DFT results

C1 N1 Na1 O1 [Cm] | r²SCAN | shear modulus: 9.1 GPa | Young's modulus: 25 GPa
C2 O1 Ti4 [C2/m] | r²SCAN | shear modulus: 120 GPa | Young's modulus: 299 GPa
Ga1 Nd2 Os2 [Immm] | r²SCAN | shear modulus: 30 GPa | Young's modulus: 81 GPa
O9 Sr3 Y4 [R32] | r2SCAN+rVV10 | shear modulus: 51 GPa | Young's modulus: 135 GPa
Ca2 Cl1 N1 [R-3m] | r²SCAN | shear modulus: 44 GPa | Young's modulus: 107 GPa
Co1 Mg1 Ni1 [Amm2] | r2SCAN+rVV10 | shear modulus: 63 GPa | Young's modulus: 163 GPa
Mg1 Te1 [F-43m] | r2SCAN+rVV10 | shear modulus: 13 GPa | Young's modulus: 36 GPa
FeAu3 [P4/mmm] | r²SCAN | shear modulus: 21 GPa | Young's modulus: 59 GPa
La1 Ru1 Si3 [I4mm] | r²SCAN | shear modulus: 66 GPa | Young's modulus: 167 GPa
Cu2HgSiSeS3 [Cm] | r²SCAN | shear modulus: 29 GPa | Young's modulus: 76.9 GPa
MnOs [Pmma] | r²SCAN | shear modulus: 115 GPa | Young's modulus: 291 GPa
Al1 C1 Ta1 Ti1 [P6_3mc] | r²SCAN | shear modulus: 134 GPa | Young's modulus: 321 GPa
hexagonal TaSi2 | r²SCAN | shear modulus: 157 GPa | Young's modulus: 371 GPa; vs measured: shear modulus = 151 GPa (295 K, resonant ultrasound spectroscopy), Young's modulus = 337 GPa (293 K)
CaC2-type LaC2 | r²SCAN | shear modulus: 39 GPa | Young's modulus: 103 GPa
β-Y2Si2O7 | r2SCAN+rVV10 | shear modulus: 61 GPa | Young's modulus: 162 GPa; vs measured: shear modulus = 65 GPa, Young's modulus = 188 GPa (beta (type C), ceramic, 300 K, nanoindentation)
Ag2 Ge1 Mg1 O4 [I-4] | r²SCAN | shear modulus: 12 GPa | Young's modulus: 35 GPa
Bi2 O5 V1 [C2/c] | r2SCAN+U | shear modulus: 32 GPa | Young's modulus: 82 GPa
In1 Ni5 [P6/mmm] | r²SCAN | shear modulus: 71 GPa | Young's modulus: 187 GPa
La1 Os1 Si2 [P2_1/m] | r²SCAN | shear modulus: 66.7 GPa | Young's modulus: 171 GPa
Ni1 O9 S3 [Cc] | r2SCAN+U | shear modulus: 15 GPa | Young's modulus: 39 GPa
Co4 Fe1 Ni7 [P-1] | r²SCAN | shear modulus: 104 GPa | Young's modulus: 268 GPa
B2 Bi1 O6 Sc1 [R-3] | r²SCAN | shear modulus: 64 GPa | Young's modulus: 168 GPa
Zr2Ni17 [R-3m] | r²SCAN | shear modulus: 88 GPa | Young's modulus: 231 GPa
Cu7 La1 O12 [Im-3] | r2SCAN+U | shear modulus: 96 GPa | Young's modulus: 249 GPa
C5 Ni3 Sr4 [C2/m] | r²SCAN | shear modulus: 29 GPa | Young's modulus: 78 GPa
B2 Mo3 [P4/mbm] | r²SCAN | shear modulus: 185 GPa | Young's modulus: 465 GPa
Bi3 La1 S6 [P2_1/m] | r2SCAN+rVV10 | shear modulus: 20 GPa | Young's modulus: 53 GPa
Cu1 Sn3 Zr5 [P6_3/mcm] | r²SCAN | shear modulus: 69 GPa | Young's modulus: 173 GPa
CaSO4 [Pnma] | r²SCAN | shear modulus: 26 GPa | Young's modulus: 64 GPa; vs measured: CaSO4 (anhydrite, Cmcm): shear modulus = 33.6 GPa (isotropic polycrystal average), Young's modulus = 87 GPa
YAl7N8 [Cm] | r²SCAN | shear modulus: 93 GPa | Young's modulus: 240 GPa
Ir4 Si3 Sr1 [P4/mmm] | r²SCAN | shear modulus: 85 GPa | Young's modulus: 211 GPa
inverse Heusler Mn2CoSi | r²SCAN | shear modulus: 117 GPa | Young's modulus: 284 GPa